Simulation summary

Fe5Co4Ni (P4/mmm)
functional: MACE-MPA-0 (machine-learned potential)
cell volume per atom: 11.7 A^3/atom

tetragonal ordered BaCl0.4Br1.6 (P4/n, No. 85)
functional: r2SCAN meta-GGA
cell volume per atom: 35.5 A^3/atom

monoclinic Li2NiZrO4 (C2/m, No. 12), -1.6% uniaxial deformation along [010]
functional: rigid-ion Morse (force field)
cell volume per atom: 10.1 A^3/atom

monoclinic In4P3Cl3 (Cm, No. 8)
functional: MACE-MPA-0 (machine-learned potential)
cell volume per atom: 26.4 A^3/atom

monoclinic ordered Ga1.5Al0.5O3 (Cm, No. 8), +1.5% uniaxial deformation along [001]
functional: GFN1-xTB (tight binding)
cell volume per atom: 11.1 A^3/atom

quartz (silicon(IV) oxide) (P3121, No. 152)
functional: rigid-ion Morse (force field)
cell volume per atom: 12.7 A^3/atom
experiment: volume 12.56 Å³/atom (298 K, diffraction)

orthorhombic KFeNiF5 (Imma, No. 74)
functional: PBE+U
cell volume per atom: 15.6 A^3/atom

orthorhombic Ca2PdO3 (Immm, No. 71)
functional: MACE-MPA-0 (machine-learned potential)
cell volume per atom: 13.5 A^3/atom

rhombohedral Zr2CN (R-3m, No. 166)
functional: DFT-LDA
cell volume per atom: 12.1 A^3/atom

orthorhombic Zr2TiTaSi4 (Pmm2, No. 25)
functional: r2SCAN meta-GGA
cell volume per atom: 16.9 A^3/atom

orthorhombic Sn2Si2CGe3 (Amm2, No. 38)
functional: DFT (PBE)
cell volume per atom: 22.3 A^3/atom

orthorhombic Ce2SnS5 (Pbam, No. 55), ε_biax = +1% in the (100) plane
functional: DFT-LDA
cell volume per atom: 20.5 A^3/atom

tetragonal RbWP2F (P4/mmm, No. 123)
functional: DFT (PBE)
cell volume per atom: 20.4 A^3/atom

orthorhombic Li2BiSbTe4 (Pmma, No. 51)
functional: DFT-LDA
cell volume per atom: 28.1 A^3/atom

trigonal NbWMo2S8 (P3m1, No. 156)
functional: PBE+D3(BJ)
cell volume per atom: 17.6 A^3/atom

tetragonal AgO4I (I-42m, No. 121), ε_biax = +1% in the (001) plane
functional: PBE+D3(BJ)
cell volume per atom: 16.3 A^3/atom
experiment: unstrained AgO4I (I41/a): volume 14.51 Å³/atom (diffraction)

monoclinic ordered Ta0.75Nb0.25C (C2/m, No. 12), +0.5% uniaxial deformation along [001]
functional: DFT (PBE)
cell volume per atom: 11.3 A^3/atom

tetragonal Pb2TiMnO6 (P4/mmm, No. 123)
functional: MACE-MPA-0 (machine-learned potential)
cell volume per atom: 12.3 A^3/atom

rhombohedral CaSnF4 (R-3m, No. 166)
functional: DFT (PBE)
cell volume per atom: 15.8 A^3/atom

rhombohedral MgZn5O6 (R3, No. 146), ε_biax = -3% in the (10-10) plane
functional: MACE-MPA-0+D3(BJ) (machine-learned potential)
cell volume per atom: 11.8 A^3/atom

hexagonal TmVB2 (P63/mmc, No. 194)
functional: DFT (PBE)
cell volume per atom: 13.6 A^3/atom

monoclinic W12Pt2AgAl (P2/m, No. 10)
functional: DFT (PBE)
cell volume per atom: 16.0 A^3/atom

monoclinic HfSn3S7Se (Pm, No. 6), +2% uniaxial deformation along [100]
functional: SevenNet-0+D3(BJ) (machine-learned potential)
cell volume per atom: 22.4 A^3/atom

muriate of potash
functional: DFT (PBE)
cell volume per atom: 32.1 A^3/atom
experiment: volume 31.15 Å³/atom (diffraction)

hexagonal CdIn2SnO6 (P-6m2, No. 187)
functional: MACE-MPA-0 (machine-learned potential)
cell volume per atom: 14.4 A^3/atom

GaAlN2 (P4/mmm), +1.6% biaxial strain in the (001) plane
functional: SevenNet-0 (machine-learned potential)
cell volume per atom: 9.1 A^3/atom

orthorhombic Ga2AlSb3 (Imm2, No. 44)
functional: rSCAN
cell volume per atom: 29.1 A^3/atom

hexagonal Hf3Co3GeSi2 (P-6, No. 174)
functional: rVV10
cell volume per atom: 14.9 A^3/atom

monoclinic SrMn2O4 (C2/c, No. 15)
functional: DFT (PBE)
cell volume per atom: 12.7 A^3/atom

trigonal ordered CdS0.875Se0.125 (P3m1, No. 156)
functional: PET-OMAD-S (machine-learned potential)
cell volume per atom: 25.1 A^3/atom

NbWAl10 (P312), +1% biaxial strain in the (0001) plane
functional: MACE-MPA-0 (machine-learned potential)
cell volume per atom: 15.6 A^3/atom

cubic PbTiO3 (Pm-3m), started as Pmmm
functional: revPBE
cell volume per atom: 12.7 A^3/atom
experiment: PbTiO3 (P4mm): volume 12.68 Å³/atom (298 K, diffraction)